compound	symmetry	case	method	result	experimental value
BaSe	Pm-3m	compare: structure	RPBE	volume in RPBE 33.18 Å³ per atom; formation energy in RPBE -1.801 eV per atom	BaSe (Fm-3m): volume = 35.94 Å³/atom (diffraction); BaSe (cubic, Fm-3m): formation enthalpy = -364 kJ/mol, or -1.89 eV/atom
β-cristobalite-like CO2	-	compare: structure	RPBE	volume in RPBE 8.08 Å³ per atom; formation energy in RPBE -0.675 eV per atom	CO2 (Pa-3): volume = 14.82 Å³/atom (150 K, diffraction)
AlB12Co2TiV3	Imm2	compare: mixture	RPBE	volume in RPBE 8.16 Å³ per atom; formation energy in RPBE -0.580 eV per atom	-
Cr5Ta2TiV	P-3m1	compare: elements	RPBE	volume in RPBE 14.22 Å³ per atom; formation energy in RPBE -0.133 eV per atom	-
CeCoB4	Pbam	compare: structure	RPBE	volume in RPBE 10.09 Å³ per atom; formation energy in RPBE -0.527 eV per atom; largest moment on an atom in RPBE 0.00 μB	-
Co8Ir8Sc6Si7	Fm-3m	compare: mixture	RPBE	volume in RPBE 14.33 Å³ per atom; formation energy in RPBE -0.717 eV per atom; largest moment on an atom in RPBE 0.72 μB	-
Ir3Ni2Th	P6/mmm	compare: mixture	RPBE	volume in RPBE 16.60 Å³ per atom; formation energy in RPBE -0.549 eV per atom	-
Ba3TeS2	Pnma	compare: mixture	RPBE	volume in RPBE 38.21 Å³ per atom; formation energy in RPBE -1.949 eV per atom	-